First-principles data

PBE predicts that ε-Ti2N (P42/mnm) (+3.6% biaxial strain in the (001) plane) has a density of states within about 0.2 eV of the Fermi energy of 0.519 states/eV per atom, an energy relative to the unstrained structure of 39.94 meV/atom and a direction-averaged in-plane stress σ_ip (positive for tension) of 13.47 GPa.

Experimentally, BP (F-43m) has a smallest direct gap of 4.25 eV (film, photo- and electroreflectance). HSE06 predicts that wurtzite BP (+2% biaxial strain in the (0001) plane) has a computed smallest direct gap of 3.533 eV.